Simulation summary

MS1 gives carbon bisulfide [Cmce] (external pressure of 0.5 GPa) a direction-averaged hole mass mh (harmonic mean) of 1.413 m_0.
r2SCAN+rVV10 gives PbHgSe2 [Amm2] a distance from Se to its farthest first-shell neighbor of 2.972 Å.
PBEsol predicts that Au4In [Imma] (on the lattice of Pt4In) (remark: doubtful) has an average DOS within approximately ±0.2 eV of the Fermi level of 0.301 states/eV per atom.
HSE12s gives In2Ga3Al3As8 [P3m1] (P3m1 order with 20% unlike pairs) a computed electronic band gap of 1.2 eV.
PBEsol predicts that Ca6W2N6O [R-3] (external pressure of 9 GPa) has a conduction-band effective mass of 1.20 m_0.
PBEsol gives Y5ScSb6 [C2/m] (+1.5% biaxial strain in the (001) plane) a mean atomic volume of 28 Å³/atom.
PET-OMAD-S (machine-learned potential) predicts that TiZrW2C4 [P2/m] has a wavenumber of the lowest-lying optical phonon at the Brillouin zone centre (negative if imaginary) of -88.72 cm-1.
SOGGA11 predicts that CdPtF6 [P-31c] (remark: doubtful: it includes the strain energy of another functional's geometry) has a formation enthalpy of -1.5 eV per atom.
HSE06 gives Pb3CdSSe3 [Cm] a computed min. direct gap of 1.411 eV, a Voigt–Reuss–Hill shear modulus of 22.46 GPa, a Young's modulus (Voigt–Reuss–Hill average) of 58.47 GPa, a VRH Poisson's ratio of 0.302, a vL (polycrystal) of 3.207 km/s and a transverse wave speed cT in a polycrystalline solid of 1.709 km/s.
LDA predicts that sphalerite-type cadmium(II) selenide has a mean atomic volume of 28 Å³/atom. Experiment gives CdSe (P63mc) a volume of 28.05 Å³/atom (diffraction).
SevenNet-0 (machine-learned potential) predicts that Mn4Fe5Si3 [Imm2] has a mean atomic volume of 11 Å³/atom.
r2SCAN gives Al4B3As7 [Imm2] a computed min. direct gap of 1.061 eV.
LDA gives carbon ditelluride [P-3m1] (remark: doubtful: it includes the strain energy of another functional's geometry) a total-energy difference E − E_Ibam of 30.94 meV atom⁻¹.
r2SCAN+D3(BJ) predicts that C7H7FO4 [P-1] (remark: doubtful) has a direction-averaged hole mass mh (harmonic mean) of 3.023 m_0.
r2SCAN gives Fe2PtNi3 [P4/mmm] (-2.4% (001) biaxial strain, out-of-plane dimension fixed) a net magnetic moment μ of 1.3 μB/atom.
GW (G0W0@r2SCAN) predicts that Ba2HfOS3 [Immm] (+1% (001) biaxial strain, out-of-plane dimension fixed) has a computed min. direct gap of 3.141 eV.
HISS predicts that Y2Mn3OsSi4 [P-4m2] (remark: doubtful) has a mean atomic volume of 17 Å³/atom.
PBEsol+D3 gives SrCa4MgSe6 [C2/m] (remark: doubtful: it includes the strain energy of another functional's geometry) a formation enthalpy of -2.0 eV per atom.
LDA gives ZnIn4P4Se [R3m] (+1.6% biaxial strain in the (0001) plane) a computed min. direct gap of 0.407 eV.
GFN1-xTB (tight binding) predicts that Mo3S4Se2 [Cm] (remark: doubtful: it relaxed to a cell whose proportions differ from the given one's by over 8%) has a direction-averaged hole mass mh (harmonic mean) of 1.133 m_0, a Voigt–Reuss–Hill shear modulus of 27.41 GPa, a Young's modulus (Voigt–Reuss–Hill average) of 69.68 GPa and a VRH Poisson's ratio of 0.271.
HISS gives Ca2MgPt4Ge3 [P-4m2] (-3% (110) biaxial strain, out-of-plane dimension fixed) a computed electronic band gap of 0.0 eV.
PBEsol predicts that Fe5Co6In [Immm] (-1.6% (001) biaxial strain) has a net magnetic moment μ of 1.9 μB/atom.
PBEsol gives Ta3Ni4 [I4/mmm] a wavenumber of the lowest-lying optical phonon at the Brillouin zone centre (negative if imaginary) of 78.30 cm-1.
HSE06+D3 predicts that C6H8O4 [P1] has a computed min. direct gap of 4.942 eV.